* PbSe (Fm3̄m), constrained to the SnSe lattice: r²SCAN bulk modulus 72 GPa; vs measured: unstrained PbSe (Fm-3m): bulk modulus 54.1 GPa
* ordered Ca₀.₅Sr₀.₅SnO₃ (P4/mmm): r²SCAN bulk modulus 169 GPa
* In₂NS (R3̄m): PET-OMat-S (machine-learned potential) bulk modulus 89 GPa
* AuPO₂ (R3̄m): PET-OMat-S (machine-learned potential) bulk modulus 112 GPa
* Sc4InAlN6 (C2/m): PET-OMat-S (machine-learned potential) bulk modulus 192 GPa
* Ga₂AlPAs₂ (Cm): PET-OMAD-S (machine-learned potential) bulk modulus 70 GPa
* B20 RuSi: PW91 bulk modulus 205 GPa
* Al3PAs2 (Imm2): MACE-MPA-0 (machine-learned potential) bulk modulus 89 GPa
* ordered NiGe₀.₅Si₀.₅ (P2₁/m): PET-OMat-S (machine-learned potential) bulk modulus 146 GPa
* MoSn₂ (P6₄22): MACE-MPA-0 (machine-learned potential) bulk modulus 95 GPa
* MgGeN2 (P3m1): PET-OMat-S (machine-learned potential) bulk modulus 125 GPa
* Sn₂GeSeTe₂ (P3m1): GGA-PBE bulk modulus 30 GPa
* ordered In₀.₅Ga₀.₅N (P3m1): GGA-PBEsol bulk modulus 153 GPa
* ordered AgZn₀.₅Hg₀.₅AsS₃ (P1): PET-OMat-S (machine-learned potential) bulk modulus 32 GPa
* ordered W₀.₅Mo₀.₅Al₅ (P312): EAM (force field) bulk modulus 69 GPa
* ordered Hf₀.₅Zr₀.₅C (P4/mmm): PET-MAD-S 1.6 (machine-learned potential) bulk modulus 208 GPa
* ZrGe₂Si₃N₈ (C2): GGA-PBEsol bulk modulus 187 GPa
* GaP (R3̄m): r²SCAN bulk modulus 82 GPa; vs measured: GaP (cubic, F-43m): bulk modulus 89 GPa
* Sr2PbSnO6 (C2/m): MACE-MPA-0 (machine-learned potential) bulk modulus 127 GPa
* Lu2GaAlO6 (Cm): MACE-MPA-0 (machine-learned potential) bulk modulus 139 GPa
* Ca6Sb3Br2Cl (P31m): PET-OMAD-S (machine-learned potential) bulk modulus 30 GPa
* CuAu-I ordered In₀.₅Ga₀.₅As: PET-OMAD-S (machine-learned potential) bulk modulus 58 GPa
* MoSi2-type FeAl₂: PET-OMat-S (machine-learned potential) bulk modulus 140 GPa
* TiN, under an applied pressure of 9 GPa: MS2 bulk modulus 347 GPa; vs measured: TiN (Fm-3m) at ambient pressure: bulk modulus 277 GPa
* cubic RbPbBr3 (Pm-3m): PET-OMat-S (machine-learned potential) bulk modulus 18 GPa
* Fe₂Co₃Ni₃ (P4mm): PET-OMat-S (machine-learned potential) bulk modulus 171 GPa
* ordered In₀.₂₅Ga₀.₇₅Se₀.₆₂₅S₀.₃₇₅ (P3m1): SevenNet-0+D3(BJ) (machine-learned potential) bulk modulus 31 GPa
* MgCuO₂ (Pmc2₁): PET-OMat-S (machine-learned potential) bulk modulus 123 GPa
* ThCu₂H₂ (P6/mmm): SevenNet-0 (machine-learned potential) bulk modulus 126 GPa
* ordered Zn₂Ge₀.₅Si₀.₅O₄ (I4̄): MACE-MPA-0+D3(BJ) (machine-learned potential) bulk modulus 125 GPa
* ZnO (F-43m): PET-OMat-S (machine-learned potential) bulk modulus 128 GPa; vs measured: ZnO (hexagonal, P63mc): bulk modulus 143 GPa (polycrystal, 293 K)
* WCrO₆ (P4/mmm): revPBE bulk modulus 211 GPa